| crystal | space group | system | theory | remark | result | experiment |
|---|---|---|---|---|---|---|
| As3 Mn2 Rb1 Zn2 | P4̄m2, No. 115 | transition: Néel | r²SCAN linear response, Monte Carlo | - | Néel temperature by linear response 206 K | - |
| Au2 K4 O1 | P6̄2m, No. 189 | - | r2SCAN meta-GGA | - | calculated band gap 0.62 eV | - |
| Cs2EuAlO4 | I-4 | - | r2SCAN meta-GGA | the magnetic order is undecided | net magnetic moment 0.75 μB/atom | - |
| Nb1 O4 V3 | P2, No. 3 | - | r²SCAN+U | - | density 6.26 g/cm³; energy above competing phases 214 meV/atom | - |
| Hg1 Ti1 Zn1 Zr1 | F4̄3m, No. 216 | - | r2SCAN meta-GGA | - | net magnetic moment 0.00 μB/atom | - |
| Ge1 O5 Sr3 | P4/ncc, No. 130 | - | HSE06 hybrid DFT | - | volume 15.9 Å³/atom | - |
| Ca1 Hf1 N2 | P4/nmm, No. 129 | - | HSE06 hybrid DFT | - | calculated least direct gap 2.89 eV; density 6.51 g/cm³ | - |
| dilithium chromate (Li₂CrO₄) | Pmn2₁, No. 31 | - | r2SCAN meta-GGA | - | formation energy -2.12 eV/atom | Li2CrO4 (R-3): formation enthalpy = -2.056 eV/atom (298 K) |
| CsMnF4 | P4/n | - | r2SCAN meta-GGA | the magnetic order is undecided | net magnetic moment 0.67 μB/atom | - |
| CrB-type niobium monoboride | - | - | DFT (PBE) | - | volume 11.5 Å³/atom | volume = 11.39 Å³/atom (diffraction) |
| Al1 Ir2 Mn1 | R3̄m, No. 166 | - | r²SCAN with spin-orbit coupling, self-consistent | - | self-consistent anisotropy constant K in r2SCAN 13.76 MJ/m³; self-consistent anisotropy energy per magnetic atom in r2SCAN 4.703 meV | - |
| TlFe2CrO6 | R3 | - | r²SCAN+U | - | density 7.02 g/cm³; energy above competing phases 59 meV/atom | - |